Simulation summary

orthorhombic CGeSiSn [Pmm2], under an applied pressure of 12 GPa by GGA-PBEsol → N(E) within ~0.2 eV of E$_{F}$ 0.231 states/eV per atom, average Fermi velocity 8.959 10⁵ m/s
SrZn2Sb2 [P-3m1], at 4 GPa by DFT-LDA (remark: doubtful) → N(E) within ~0.2 eV of E$_{F}$ 0.049 states/eV per atom
HfPdSi4 [Amm2], at 4 GPa by GGA-PBEsol → N(E) within ~0.2 eV of E$_{F}$ 0.490 states/eV per atom
fcc Pd by optB88-vdW → N(E) within ~0.2 eV of E$_{F}$ 2.215 states/eV per atom, average Fermi velocity 2.724 10⁵ m/s, Voigt–Reuss–Hill shear modulus 40.27 GPa, aggregate Young's modulus Y (VRH) 111.9 GPa, elastic stiffness coefficient c$_{11}$ 193.4 GPa, elastic stiffness coefficient c$_{12}$ 155.9 GPa; vs lab value: shear modulus 43 GPa (polycrystal), Young's modulus 117 GPa (cold worked), C11 227.1 GPa (fcc, 298 K), C12 176.1 GPa (fcc, 0 K)
orthorhombic CoCuFePd [Pmmm], biaxial ε$_{∥}$ = -3%, (001) plane by GGA-PBE → N(E) within ~0.2 eV of E$_{F}$ 0.776 states/eV per atom, average Fermi velocity 2.890 10⁵ m/s, spin polarisation in the vicinity of the Fermi level -58.30 %, max. atomic spin moment m$_{s}$ 2.894 Bohr magnetons
Ta6Mo [C2/m], +1% uniaxial strain along [010] by GGA-PBEsol → N(E) within ~0.2 eV of E$_{F}$ 1.095 states/eV per atom, E(ε) − E(0) 0.928 meV atom⁻¹, uniaxial stress (tension positive) 1.851 GPa
tetragonal AlAsCo$_{2}$La$_{2}$ [P4mm], biaxial ε$_{∥}$ = +1.5%, (001) plane by LAK → N(E) within ~0.2 eV of E$_{F}$ 0.678 states/eV per atom, spin polarisation in the vicinity of the Fermi level -36.98 %, max. atomic spin moment m$_{s}$ 1.381 Bohr magnetons
hexagonal CrN [P6$_{3}$/mmc], keeping the MoN lattice by GGA-PBE → N(E) within ~0.2 eV of E$_{F}$ 0.915 states/eV per atom, average Fermi velocity 2.778 10⁵ m/s, spin polarisation in the vicinity of the Fermi level 22.96 %, max. atomic spin moment m$_{s}$ 0.682 Bohr magnetons; vs lab value: unstrained CrN (phase not stated): ordered moment 2.36 μB (for Cr, 4.2 K, low-temperature distorted phase, neutron diffraction)
MoNbSe$_{4}$, 2D sheet, biaxial in-plane strain ε = -0.8% by GGA-PBE → N(E) within ~0.2 eV of E$_{F}$ 0.682 states/eV per atom, E(ε) − E(0) 1.794 meV atom⁻¹, average in-plane stress σ$_{2D}$ (+ tensile, − compressive) -0.906 N/m
Ag2PdSn [Pm], -2% biaxial strain in the (001) plane by PBE+SOC → N(E) within ~0.2 eV of E$_{F}$ 0.370 states/eV per atom
hexagonal AlInN$_{2}$Ti$_{4}$ [P-6m2] by GGA-PBEsol → N(E) within ~0.2 eV of E$_{F}$ 0.487 states/eV per atom
orthorhombic C$_{3}$Ge$_{2}$Si$_{5}$ [Imm2] by SCAN → N(E) within ~0.2 eV of E$_{F}$ 0.111 states/eV per atom
orthorhombic GeSi$_{3}$WZr [Amm2] by GGA-PBEsol → N(E) within ~0.2 eV of E$_{F}$ 0.347 states/eV per atom
rhombohedral AuPd$_{4}$TiZn$_{2}$ [R-3m] by GGA-PBE → N(E) within ~0.2 eV of E$_{F}$ 0.610 states/eV per atom
hexagonal CrMo$_{3}$N$_{4}$ [P-6m2], biaxial ε$_{∥}$ = -1.6%, (0001) plane by GGA-PBEsol → N(E) within ~0.2 eV of E$_{F}$ 0.491 states/eV per atom, E(ε) − E(0) 11.45 meV atom⁻¹, half-trace of the in-plane stress tensor (compression negative) -12.88 GPa
PbGe [P63mc] by LDA (VWN) → N(E) within ~0.2 eV of E$_{F}$ 0.174 states/eV per atom, average Fermi velocity 4.232 10⁵ m/s
Au2Ni3Sn2 [C2/m], +0.75% uniaxial strain along [001] by revPBE → N(E) within ~0.2 eV of E$_{F}$ 0.682 states/eV per atom
Sc2AlBi3 [P-6m2], lattice fixed to that of Sc2AlSb3 by r²SCAN → N(E) within ~0.2 eV of E$_{F}$ 0.258 states/eV per atom
hcp La [P63/mmc] by GGA-PBE → N(E) within ~0.2 eV of E$_{F}$ 1.938 states/eV per atom
trigonal PtSe$_{4}$Sn [P-3m1] by PBE+D3(BJ) (remark: doubtful: it relaxed to a cell whose proportions differ from the given one's by over 8%) → N(E) within ~0.2 eV of E$_{F}$ 0.177 states/eV per atom, Drude ħω_p (rms average over x, y and z) 1.622 eV, basal-plane Drude plasma energy ħω_p 1.571 eV, Drude plasma energy ħω_p along the c axis 1.720 eV, direction-averaged ρλ 84.01 10⁻¹⁶ Ω m², in-plane ρλ product 91.86 10⁻¹⁶ Ω m²
CuMnAs [Pmm2] by GGA-PBEsol → N(E) within ~0.2 eV of E$_{F}$ 0.631 states/eV per atom, spin polarisation in the vicinity of the Fermi level 11.61 %, max. atomic spin moment m$_{s}$ 3.218 Bohr magnetons; vs lab value: CuMnAs (Pnma): ordered moment 4.3 μB (for Mn, give or take 0.2, at 6 K, by neutron diffraction, on a single crystal of Cu₀.₉₈Mn₀.₉₆As)
cubic BaBiNaO$_{6}$Sn [F-43m] by DFT-LDA (remark: doubtful) → N(E) within ~0.2 eV of E$_{F}$ 0.178 states/eV per atom
cubic NiSe [Fm-3m] by GGA-PBE → N(E) within ~0.2 eV of E$_{F}$ 0.779 states/eV per atom, average Fermi velocity 6.690 10⁵ m/s
orthorhombic O$_{4}$TiV [Cmmm] by DFT-LDA → N(E) within ~0.2 eV of E$_{F}$ 0.511 states/eV per atom, spin polarisation in the vicinity of the Fermi level 88.90 %, max. atomic spin moment m$_{s}$ 0.890 Bohr magnetons